Computed values

| Crystal | Symmetry | Case | Method | Remark | Result | lab value |
|---|---|---|---|---|---|---|
| δ-hafnium mononitride | - | ε_[110] = +0.8%, uniaxial | GGA-PBEsol | - | density 13.97 g/cm³; mean distance to the nearest neighbour 2.249 Å; shortest distance from Hf to its first shell of neighbours 2.249 Å; longest distance from Hf to its first shell of neighbours 2.256 Å; mean transverse strain -0.223 % | unstrained HfN (Fm-3m): density 14 g/cm³ (theoretical density) |
| In1 Nb6 Sn1 | Pm-3 | - | rev-vdW-DF2 | - | formation energy -0.02 eV/atom | - |
| cristobalite-type boron orthophosphate | - | biaxial ε∥ = +1.5%, (110) plane | GLLB-SC | - | calculated band gap 11.79 eV | - |
| Ga2 Li1 | Fm-3m | - | GGA-PBE | - | density of states within about 0.2 eV of the Fermi level 0.389 states/eV per atom; mean Fermi velocity 11.60 10⁵ m/s; shear modulus (Hill average) 7.13 GPa; Young's modulus (Hill average) 20.04 GPa; elastic constant C11 42.25 GPa; elastic constant C12 31.95 GPa | - |
| Rh1 Ru1 | P-3m1 | - | r²SCAN | without LO-TO splitting | highest zone-center phonon frequency 270 cm-1 | - |
| CuAu-ordered In0.5Ga0.5Sb | P-4m2 | - | GGA-PBEsol | - | bulk modulus 47 GPa | - |
| CsCl-type caesium bromide | - | at a pressure of 8 GPa | GGA-PBE | - | mean electron effective mass 0.45 m_e | - |
| La1 Pd2 | P6/mmm | - | r2SCAN+SOC | - | volume 22.6 Å³/atom | - |
| ZrHfC2 | P4/mmm | on the lattice of ZrTaC2 | r²SCAN | - | resistivity from phonons at 300 K (in the basal plane) 13.19 μΩ cm; resistivity from phonons at 300 K (along c) 12.30 μΩ cm; electron-phonon coupling constant λ 0.164; electrons' mean free path at 300 K 29.58 nm | - |
| wurtzite boron monophosphide | - | biaxial ε∥ = +0.8%, (11-20) plane | GFN1-xTB (tight binding) | - | mean electron effective mass 0.55 m_e | unstrained BP (zincblende, F-43m): electron mass 0.67 m_e (300 K) |
| NaTl-type lithium aluminide | - | at a pressure of 15 GPa | GGA-PBEsol | - | volume 12.9 Å³/atom | - |
| A15 Mo3Ga | - | - | GGA-PBEsol | - | Poisson's ratio (Hill average) 0.282; longitudinal speed of sound in a polycrystal 6.475 km/s; transverse speed of sound in a polycrystal 3.570 km/s; elastic Debye temperature 482.0 K | - |
| ScAs | Fm-3m | on the lattice of ScSb | GGA-PBEsol | doubtful | electron-phonon coupling constant λ 0.175; electrons' mean free path at 300 K 13.90 nm | - |
| Ga1 N2 Y1 | P-4m2 | at a pressure of 5 GPa | GW (G0W0 from LDA) | - | calculated band gap 1.40 eV | - |
| α-alane (aluminium hydride) | - | at a pressure of 6 GPa | DFT-LDA | - | volume 7.0 Å³/atom | AlH3 (Pnnm) at ambient pressure: volume 9.52 Å³/atom (293 K, diffraction) |
| Ag1 Al1 Cu1 | P3m1 | - | GGA-PBEsol | - | elastic constant C13 79.76 GPa; elastic constant C33 218.4 GPa; elastic constant C44 37.16 GPa; Poisson's ratio (Hill average) 0.353; longitudinal speed of sound in a polycrystal 4.784 km/s; transverse speed of sound in a polycrystal 2.281 km/s | - |
| Mo1 N3 Ta2 | P-6m2 | - | GGA-PBEsol | - | density 13.27 g/cm³; mean distance to the nearest neighbour 2.197 Å; lattice constant a 2.910 Å; lattice constant c 8.532 Å; mean distance from the Mo site to its 6 nearest neighbours 2.191 Å | - |
| rocksalt lead(II) selenide | - | ε_[001] = +1.5%, uniaxial | WC | - | hole mass (harmonic mean over directions) 0.116 m_e; energy relative to the unstrained cell 2.646 meV/atom; uniaxial stress, positive in tension 1.919 GPa | unstrained PbSe (Fm-3m): hole mass 0.34 m_e (300 K) |
| GeSi3 | P-4m2 | +1.2% biaxial strain in the (110) plane | GGA-PBE | - | volume 21.6 Å³/atom | - |
| N3 Ta2 V1 | P-6m2 | - | GGA-PBEsol | - | elastic constant C33 875.0 GPa; elastic constant C44 247.4 GPa; Poisson's ratio (Hill average) 0.211; longitudinal speed of sound in a polycrystal 7.399 km/s; transverse speed of sound in a polycrystal 4.477 km/s; elastic Debye temperature 684.6 K | - |
| WC-type tantalum monoarsenide | - | - | GGA-PBEsol | - | density of states within about 0.2 eV of the Fermi level 0.140 states/eV per atom; Drude plasma energy (mean over directions) 1.845 eV; Drude plasma energy (along c) 2.294 eV; resistivity times mean free path, ρλ (mean over directions) 64.44 10⁻¹⁶ Ω m²; resistivity times mean free path, ρλ (in the basal plane) 79.52 10⁻¹⁶ Ω m²; resistivity times mean free path, ρλ (along c) 46.73 10⁻¹⁶ Ω m² | - |
| Mg1 Mo1 N2 | P63/mmc | at a pressure of 8 GPa | GGA-PBEsol | - | volume 9.3 Å³/atom | Mg1 Mo1 N2 (P63/mmc) at ambient pressure: volume 9.68 Å³/atom (298 K, diffraction) |
| 4H-zinc(II) sulfide | - | - | GGA-PBEsol | - | volume 19.2 Å³/atom | volume 19.81 Å³/atom (4-layer polytype, diffraction) |
| N1 Ta1 W1 | P3m1 | - | r²SCAN | - | density of states within about 0.2 eV of the Fermi level 0.576 states/eV per atom; mean Fermi velocity 6.278 10⁵ m/s; shear modulus (Hill average) 45.86 GPa; Young's modulus (Hill average) 131.3 GPa; elastic constant C11 412.6 GPa; elastic constant C12 220.6 GPa | - |
| BaCl2 | Fm-3m | on the lattice of SrCl2 | GW (G0W0 from PBE) | - | calculated band gap 7.86 eV | - |
| beta-carborundum | - | ε_[110] = -1.2%, uniaxial | HSE06@PBE | - | calculated smallest direct gap 5.645 eV | unstrained SiC (3C, F-43m): smallest direct gap 6.0 eV (298 K) |
| rhombohedral germanium monotelluride | - | biaxial ε∥ = -1%, (0001) plane | rSCAN | - | energy relative to the unstrained cell 1.610 meV/atom; mean in-plane stress, positive in tension -0.916 GPa | - |
| Na2Te | Fm-3m | -0.8% uniaxial strain along [110] | PET-OMat-S (machine-learned potential) | - | energy relative to the unstrained cell 0.149 meV/atom; uniaxial stress, positive in tension -0.187 GPa | - |
| copper indium oxide | R-3m | lattice fixed to that of CuRhO2 | GGA-PBEsol | - | mean electron effective mass 0.53 m_e | - |
| Ca1 P2 Zn2 | P-3m1 | - | PET-MAD-S 1.6 (machine-learned potential) | - | volume 19.0 Å³/atom | volume 19.31 Å³/atom (diffraction) |
| ε-zirconium(II) hydride | - | - | r²SCAN | - | density of states within about 0.2 eV of the Fermi level 0.197 states/eV per atom; mean Fermi velocity 4.562 10⁵ m/s; Drude plasma energy (mean over directions) 3.709 eV; Drude plasma energy (in the basal plane) 3.680 eV; Drude plasma energy (along c) 3.767 eV; resistivity times mean free path, ρλ (mean over directions) 19.89 10⁻¹⁶ Ω m² | - |
| B2 RhAl | Pm-3m | - | GGA-PBE | doubtful | density of states within about 0.2 eV of the Fermi level 0.291 states/eV per atom; mean Fermi velocity 5.463 10⁵ m/s | - |